| compound | symmetry | system | method | remark | net moment [μB per atom] | lab value |
|---|---|---|---|---|---|---|
| cubic KRbVF6 | F-43m, #216 | - | PBE+U | - | 0.11 | - |
| cubic KMnH3 | Pm-3m, #221 | opposite spins on successive (111) layers | DFT (PBEsol) | - | 0.00 | - |
| BaSr2Mn6O12 | P3 | - | DFT (r2SCAN) | - | 1.14 | - |
| orthorhombic CdMnZnS3 | Imm2, #44 | - | DFT (PBEsol) | - | 0.00 | - |
| rhombohedral La2TiBiO6 | R3, #146 | under an applied pressure of 2 GPa | DFT (r2SCAN) | - | 0.10 | - |
| monoclinic RuCo5 | C2/m, #12 | - | DFT (r2SCAN) | - | 1.65 | - |
| hexagonal NbMnFe4 | P-6m2, #187 | - | DFT (PBEsol) | - | 1.37 | - |
| trigonal LaTiAl2O6 | P-3m1, #164 | - | DFT (PBEsol) | - | 0.10 | - |
| tetragonal FeIr3Ni3Ge | P4mm, #99 | - | DFT (PBEsol) | not the ground state | 0.42 | - |
| cubic RbNiF3 | Pm-3m | on the lattice of KNiF3 | RPBE | - | 0.00 | RbNiF3 (P63/mmc): net moment = 0.151 μB/atom (at 4.2 K, from the saturation magnetisation, on a single crystal) |
| zeta-Mn2N | - | - | DFT-LDA | - | 1.13 | - |
| orthorhombic Sr2CoAlO5 | Ima2, #46 | - | PBE+U | - | 0.00 | - |
| triclinic SrCo2Sn2O8 | P1, #1 | - | DFT (r2SCAN) | - | 0.61 | - |
| rhombohedral LaNi2BO6 | R32, #155 | - | DFT (PBE) | - | 0.20 | - |
| cubic Ce3Sn | Pm-3m, #221 | - | DFT (r2SCAN) | - | 1.25 | - |
| orthorhombic FeCo2Ni | Cmmm, #65 | under biaxial strain of -1.5% in the (001) plane | DFT (PBEsol) | - | 1.65 | - |